{"compound": "orthorhombic PbCdSSe", "space_group": "Pmm2", "method": "PBE", "formation energy [eV per atom]": -0.5}
{"compound": "trigonal BaSrMnSnO6", "space_group": "P3m1", "method": "PBEsol", "remark": "doubtful: it includes the strain energy of another functional's geometry", "formation energy [eV per atom]": -2.2}
{"compound": "hexagonal MgNi4PbSi2", "space_group": "P-6m2", "method": "SevenNet-0 (machine-learned potential)", "remark": "doubtful: it relaxed to a cell whose proportions differ from the given one's by over 8%", "formation energy [eV per atom]": -0.3}
{"compound": "Sr2ZrPbO6", "space_group": "I4/m", "method": "r²SCAN", "remark": "doubtful: it includes the strain energy of another functional's geometry", "formation energy [eV per atom]": -2.8}
{"compound": "Zn5Ge3O8", "space_group": "Cm", "method": "rev-vdW-DF2", "formation energy [eV per atom]": -1.3}
{"compound": "RuCoNiSi6", "space_group": "Imm2", "method": "r²SCAN", "formation energy [eV per atom]": -0.4}
{"compound": "Cd3SSe2", "space_group": "P3m1", "method": "LDA", "formation energy [eV per atom]": -0.6}
{"compound": "BeHfSi", "space_group": "P63/mmc", "method": "PBE", "formation energy [eV per atom]": -0.6}
{"compound": "TiMn2 Laves phase", "method": "LAK", "remark": "doubtful: it includes the strain energy of another functional's geometry", "formation energy [eV per atom]": 0.4, "lab value": "formation enthalpy -86.75 kJ/mol (298 K, drop calorimetry)"}
{"compound": "orthorhombic InPb2VO6", "space_group": "Amm2", "method": "LDA", "formation energy [eV per atom]": -2.0}
{"compound": "gamma-Ag3SI", "method": "PET-OMAD-S+D3(BJ) (machine-learned potential)", "formation energy [eV per atom]": -0.2}
{"compound": "orthorhombic TiNbSi4", "space_group": "Amm2", "method": "PBE", "formation energy [eV per atom]": -0.5}
{"compound": "orthorhombic CsRbAl2BrCl5", "space_group": "Imm2", "method": "PET-OMat-S+D3(BJ) (machine-learned potential)", "formation energy [eV per atom]": -1.7}
{"compound": "rhombohedral CdSnBr6", "space_group": "R3", "method": "PBE+D3(BJ)", "formation energy [eV per atom]": -1.0}
{"compound": "rhombohedral LiHF2", "space_group": "R-3m", "method": "SevenNet-l3i5 (machine-learned potential)", "formation energy [eV per atom]": -2.3, "lab value": "formation enthalpy -942.5 kJ/mol (298.15 K, National Bureau of Standards evaluation of thermochemical data)"}
{"compound": "orthorhombic Pd5NiGe3", "space_group": "Amm2", "method": "SevenNet-l3i5 (machine-learned potential)", "formation energy [eV per atom]": -0.5}